In4P3Sb (Amm2), -1.2% uniaxial strain along [010] / SevenNet-0 (machine-learned potential) / elastic strain energy 0.647 meV/atom / uniaxial stress (+ tensile, − compressive) -0.605 GPa
rhombohedral ordered Sn0.125Ge0.125Si0.75 (R3m), +2.4% biaxial strain in the (0001) plane / DFT (PBE) / a 8.180 Å / unit cell dimension c 9.659 Å / calculated density 3.203 g/cc / ⟨dNN⟩ 2.433 Å / shortest Ge–neighbor distance in the first coordination shell 2.482 Å / largest Ge–ligand distance in the first coordination shell 2.595 Å
Zn2GeSiN4 (P21) / PET-OMat-S (machine-learned potential) / ΔHf -0.54 eV/atom
LaFeTlO4 (Cmme) / PBE+U / largest on-site spin moment 4.160 μB
hexagonal Co2Cu (P-6m2) / MACE-MPA-0 (machine-learned potential) / lowest zone-center optical phonon frequency (negative if imaginary) 32.74 cm-1
cubic AlCs2CuI6 (Fm-3m) / PBE+D4+U / V/N 36.5 Å3/atom
tetragonal ordered CdS0.5Se0.5 (P4/mmm), -1.6% uniaxial strain along [001] / DFT (PBEsol) / calculated electronic band gap 0.00 eV
tetragonal Al2HfO6Sr (P4/mmm) / HSE06@PBE / calculated electronic band gap 3.95 eV
CaSnF6 (R-3) / DFT (PBE) / calculated density 3.055 g/cc / ⟨dNN⟩ 2.034 Å / a 5.886 Å / unit cell dimension c 14.82 Å / average Ca-site bond length (6 nearest neighbors) 2.274 Å
monoclinic Hf2O8TaTi (Pm) / DFT (PBEsol) / magnetization M 0.08 μB/atom
orthorhombic HfNiSi2 (Pmma) / DFT (PBE) / calculated electronic band gap 0.00 eV
AlBN2 (P3m1), -1.5% biaxial strain in the (0001) plane / PET-MAD-S 1.6 (machine-learned potential) / elastic strain energy 7.505 meV/atom / average in-plane stress (tensile positive) -10.12 GPa
InBaF3 (Pm-3m), on the lattice of LiBaF3 / DFT (PBEsol) / density of electronic states g(E) within roughly 0.2 eV on either side of the Fermi level 0.667 states/eV per atom
cubic CoFePd2 (Fm-3m) / DFT (PBEsol) / a 5.946 Å / calculated density 10.35 g/cc / ⟨dNN⟩ 2.575 Å
t-zirconium oxide / SevenNet-l3i5 (machine-learned potential) / V/N 11.7 Å3/atom; vs experiment: volume = 11.13 Å³/atom (diffraction)
rhombohedral AlAs4GaIn2 (R3m) / DFT-LDA / a 4.126 Å / unit cell dimension c 40.46 Å / calculated density 5.228 g/cc / ⟨dNN⟩ 2.493 Å / shortest Al–neighbor distance in the first coordination shell 2.449 Å / largest Al–ligand distance in the first coordination shell 2.493 Å